Q: What does PBEsol give for the (100) surface of rutile TiO2 (space group P42/mnm) (11.5 Å film)?
A: The average nearest-neighbor distance is 1.876 Å, the slab thickness between the outermost nuclei is 11.09 Å and the separation of the closest pair of atoms is 1.838 Å.

Q: What does PBE+rVV10L give for the (11-20) face of Nb2SC MAX phase (8.2-Å-thick slab)?
A: The WF is 4.09 eV.

In the lab, unstrained LaCuOS (P4/nmm) shows a = 3.996, c = 8.517 Å (powder, X-ray diffraction).
Task: estimate the PBEsol result for lanthanum copper oxysulfide (space group P4/nmm) (at a (001) biaxial strain of +1%).
Answer: cell parameter a 3.975 Å and c-axis lattice parameter 8.288 Å

As measured, ZrB2 (P6/mmm) has a = 3.17 Å (AlB2 type).
Task: estimate the r²SCAN result for AlB2-type zirconium boride.
Answer: cell parameter a 3.167 Å and c-axis lattice parameter 3.552 Å

Q: What does PET-OMat-S+D3(BJ) (machine-learned potential) give for a sheet of TlGa3Ge4Te4 (space group Cm) (1 layer)?
A: The formation energy is -0.10 eV per atom.

Task: estimate the PET-MAD-S 1.6 (machine-learned potential) result for the (010) face of ordered Al0.25Ga0.75As (space group Cm) (6.0-Å-thick slab).
Answer: surface formation energy 0.69 J m⁻²

Q: What does PBE give for the (100) surface of CoPdGeSi (space group P21) (4.7 Å film) (remark: doubtful: it includes the strain energy of another functional's geometry)?
A: The surface formation energy is 0.95 J m⁻².

Q: What does r²SCAN give for the Zr-Os compound ZrOs (space group Pm-3m)?
A: The density of electronic states g(E) within roughly 0.2 eV on either side of the Fermi level is 0.171 states/eV per atom and the Fermi-surface average of vF is 9.708 10⁵ m/s.

Task: estimate the SCAN result for a neutral Hf vacancy in HfTi3C2N2 (space group Pmm2) (32-atom cell).
Answer: density of electronic states g(E) within roughly 0.4 eV on either side of the Fermi level 0.198 states/eV per atom

Q: What does PBEsol give for ordered NiSi0.75Ge0.25 (space group Pm)?
A: The formation energy is -0.53 eV per atom.

Task: estimate the PBE result for Al7P3SbAs3 (space group P1).
Answer: mean interatomic distance between antimony and its 4 nearest neighbouring atoms 2.637 Å

Q: What does optB88-vdW give for SnGeSeS (space group Pm)?
A: The volume is 26.2 Å³ per atom.

Task: estimate the LDA result for the (110) surface of NiSiAs (space group F-43m) (7.9 Å film).
Answer: average nearest-neighbor distance 2.312 Å, slab thickness between the outermost nuclei 5.894 Å and separation of the closest pair of atoms 2.223 Å

Q: What does HSE06 give for the (11-20) face of ordered Cs0.5K0.5Br (space group R-3m) (9.9-Å-thick slab)?
A: The computed band gap Eg is 4.81 eV.

When HfO2 (P21/c) is measured, the volume is 11.53 Å³/atom (diffraction).
Q: What does PET-OMAD-S+D3(BJ) (machine-learned potential) give for polar orthorhombic hafnium dioxide (space group Pca21)?
A: The volume is 10.8 Å³ per atom.

In the lab, PbTe (Fm-3m) shows a bulk modulus of 45.6 GPa (rock salt, 0 K, ultrasonic wave velocity in single crystal).
Task: estimate the PBE result for altaite (lead(II) telluride).
Answer: bulk modulus K 39 GPa

Task: estimate the r²SCAN result for the (101) surface of MoNi (space group P4/nmm) (10.9 Å film).
Answer: computed band gap Eg 0.00 eV

Task: estimate the r²SCAN result for the Lu-Pt-In-Sn compound Lu3Pt3InSn2 (space group Amm2).
Answer: volume 20.8 Å³ per atom

Task: estimate the PBE result for Ti2NbVO8 (space group P1).
Answer: total magnetic moment per atom 0.17 Bohr magnetons per atom

Task: estimate the PBEsol result for a carbon dopant on a nitrogen site (next to 2 Si) in Hf3Si3N8 (space group R3) (1 of 16 replaced) (remark: doubtful: it includes the strain energy of another functional's geometry).
Answer: ΔE_sub 3.71 eV

Task: estimate the r²SCAN result for cobalt nickel tin sulfide (Co3Ni3Sn4S4) (space group Cm).
Answer: volume 15.7 Å³ per atom

Q: What does r²SCAN give for the (010) face of ordered NbW0.5Mo0.5 (space group Cmmm) (6.8-Å-thick slab)?
A: The WF is 4.74 eV.

Task: estimate the LAK result for Ti2WSi2Ge4 (space group C2).
Answer: density of electronic states g(E) within roughly 0.4 eV on either side of the Fermi level 0.294 states/eV per atom

Task: estimate the LDA result for a freestanding sheet of BiSb3Se6.
Answer: conduction band minimum below the vacuum level 5.30 eV